Calculations on the (1 1 0) surface plane of ScHf4Zn5 (P4/mmm, no. 123) (4.6 Å thick layer) with DFT-HSE06 yield a calculated band gap of 0.0 eV.

With SOGGA, we obtain for the (0 1 0) surface plane of Ag5Al (Cmmm, no. 65) (18.1 Å thick layer) a calculated band gap of 0.0 eV.

With DFT-HSE06, we obtain for VIr2Zn (P4/mmm, no. 123) a calculated band gap of 0.0 eV.

Calculations on TaWMo4P6 (P1, no. 1) with HSE12s yield a density of states within about 0.4 eV of the Fermi energy of 0.379 states/eV per atom.

Calculations on the (1 0 1) surface plane of V2Pt (I4/mmm, no. 139) (12.9 Å thick layer) with GAM (remark: doubtful: it includes the strain energy of another functional's geometry) yield an E_surf of 2.8 J/m^2.

With DFT-HSE06, we obtain for a zinc-for-platinum substitution (ZnPt) in CaPtIn5 (P4/mmm, no. 123) (1-in-4 replacement) a substitution energy E_sub of 2.3 eV.

With HISS, we obtain for a neutral native oxygen interstitial (O_i) in Cu2NiSnO4 (P2/m, no. 10) (32 atoms per supercell) a calculated largest energy gap near the Fermi level of 0.770 eV, a calculated occupied-unoccupied gap of 0.770 eV, a net spin magnetisation per cell of 10 Bohr magnetons and a highest spin magnetic moment among all atomic sites of 1.761 Bohr magnetons.

With DFT-PBEsol, we obtain for a germanium-for-gallium substitution (GeGa) in Ir2Ni5Ga (Fmmm, no. 69) (1-in-4 replacement) a substitution energy E_sub of 0.2 eV.

Calculations on a platinum-for-palladium substitution (PtPd) in cubic antiperovskite copper palladium nitride (1-in-8 replacement) with PET-MAD-S 1.6 (machine-learned potential) yield a substitution energy E_sub of 0.3 eV.

Calculations on the (1 0 1) surface plane of YB2C2 (I4/mcm, no. 140) (6.4 Å thick layer) with DFT-PBEsol yield a density of states within about 0.2 eV of the Fermi energy of 0.311 states/eV per atom.

With MACE-MPA-0 (machine-learned potential), we obtain for Nb2Co3Al (P6_3/mmc, no. 194) (remark: without LO-TO splitting) a maximum zone-center phonon frequency (no LO-TO splitting) of 419 cm-1.

With optB88-vdW, we obtain for a neutral zirconium-on-antimony antisite defect (ZrSb) (4-fold site) in Zr3Pt4Sb4 (I-42m, no. 121) (33-atom cell, chemical potentials of the pure elements) (remark: doubtful: it includes the strain energy of another functional's geometry) a defect formation enthalpy ΔHf of 1.4 eV.

With DFT-PBEsol, we obtain for a slab model of the (010) surface of TiCoAl4 (~10 Å thick, indexed on the ordered crystal's axes) a density of states within about 0.2 eV of the Fermi energy of 0.674 states/eV per atom.

With DFT-PBEsol, we obtain for a titanium-for-indium substitution (TiIn) in Y2ScInN4 (R3m, no. 160) (1-in-4 replacement) a substitution energy E_sub of -3.2 eV.

In the lab, UNi2 (P63/mmc) shows a formation enthalpy of -113.7 kJ/mol (295 K, solution calorimetry in liquid aluminium). Calculations on UNi2 (P6_3/mmc, no. 194) with DFT-r2SCAN (remark: doubtful: it includes the strain energy of another functional's geometry) yield an E_f of -0.2 eV per atom.

When BaSi2 (P-3m1) is measured, the volume is 25.20 Å³/atom (diffraction). Calculations on SrSi2-type barium silicide with PET-OMAD-S (machine-learned potential) yield a cell volume per atom of 25 A^3/atom.